DFT results

r2SCAN predicts that Sr7Si21N32 (space group Pm) has a cell volume per atom of 12.1 A^3/atom. the study of a defect (r2SCAN, against HSE06's band edges) gives interstitial H in TaIrGe (space group F-43m) a ΔE_f of the defect at midgap under optimal growth conditions for its formation of 1.56 eV. r2SCAN gives the ZrAl₂Si(101) surface (space group I4/mmm, tetragonal) an E_surf of 1.38 J m⁻². r2SCANh gives Rb₃₁BaAcTi₇O₃₂ (space group P1, triclinic) a theoretical energy band gap of 3.19 eV. r2SCAN predicts that Au₅Zn (space group C2/m, monoclinic) has a cell volume per atom of 16.9 A^3/atom. PBEsol predicts that pyrochlore scandium pyrosilicate (compare: structure) has a volume V from the PBE functional revised for solids (PBEsol) of 9.08 A^3/atom and an energy of formation ΔE_f (GGA-PBEsol) of -3.227 eV per atom. As measured, Sc2Si2O7 (C2/m) has a volume of 11.47 Å³/atom (diffraction). r2SCAN+U predicts that CaCu₂O₄ (space group I4₁/a, tetragonal) has an E_form of -1.48 eV per atom. r2SCAN gives zinc-blende GeSi (space group F4̄3m, cubic) a cell volume per atom of 21.3 A^3/atom. r2SCAN+rVV10 predicts that SnSb₂Te (space group R3m, rhombohedral) has a shear modulus of elasticity of 23 GPa and a Young modulus of 56 GPa. r2SCAN+rVV10 predicts that a neutral Te vacancy defect in Li₇BiTe₂ (space group I4/mmm, tetragonal) has a net magnetic moment of the vacancy supercell relative to the pristine supercell of 0.00 Bohr magnetons. r2SCAN predicts that Sc2NF (space group P63/mmc) has an E_form of -2.28 eV per atom. r2SCAN predicts that the Pd₃Pb₃Bi₄(111) surface (space group Cmcm, orthorhombic) has an E_surf of 0.48 J m⁻². r2SCAN predicts that RbHf3B9 (space group P6/mmm) has a cell volume per atom of 12.1 A^3/atom. r2SCAN gives Ag₃Zn₄F₁₂ (space group Im3̄, cubic) (remark: the magnetic order is undecided) a total magnetic moment per atom of 0.05 μB per atom. G0W0@r2SCAN predicts that chalcopyrite BeGeAs₂ (start: r²SCAN) has a smallest direct energy gap from single-shot GW with r²SCAN orbitals and eigenvalues of 1.90 eV and a lowest direct bandgap relative to the fundamental bandgap (one-shot GW from r2SCAN) of 0.37 eV. r2SCAN predicts that the (102) face of lanthanum(III) molybdate (La₂Mo₃O₁₂) (space group P4̄2₁m, tetragonal) (remark: perhaps lowered by a distortion) has an E_surf of 0.58 J m⁻². r2SCAN+rVV10 gives the (001) surface of La4In2Se7 (space group P21/m) an ionization potential of 6.02 eV. r2SCAN for the defects, against the other code's G0W0 band edges predicts that Ba2HfTiO6 (space group Fm-3m) has a p-type Fermi-level pinning energy relative to the G₀W₀ valence band maximum of 0.96 eV and an n-type Fermi-level limit below the G₀W₀ conduction band edge of -0.30 eV. r2SCAN+U predicts that a neutral O vacancy defect in CoSc₂O₄ (space group P4₁22, tetragonal) has a net magnetic moment of the vacancy supercell relative to the pristine supercell of 0.00 Bohr magnetons. the study of adsorption in HSE06+D4 (starting from r2SCAN's structures) predicts that the ZnNi₃O₄(100) surface (space group I4/mmm, tetragonal) (slab: large) has an energy of adsorption of OH from the D4-corrected HSE06 hybrid functional of 1.84 eV. r2SCAN gives Zr₃C₂Te (space group R3m, rhombohedral) a theoretical density of 7.18 g/cm³, an E_hull (compound itself excluded from the hull) of 27 meV atom⁻¹, a cohesive energy per atom of 6.76 eV per atom and a total density of states (TDOS) at E_F of 0.17 per eV per atom. r2SCAN gives Nb3B2 (space group P4/mbm) a cell volume per atom of 12.7 A^3/atom. r2SCAN predicts that CeThTi₆O₁₆ (space group Cm, monoclinic) has a low-frequency dielectric constant of 43.2. r2SCAN predicts that LaYV₂O₆ (space group P2₁/m, monoclinic) has a maximum atomic magnetic moment μ_max of 1.45 Bohr magnetons, a spontaneous magnetization of 0.00 T and an energy gain of the FM state over the most stable alternative spin configuration of -24 meV per magnetic atom.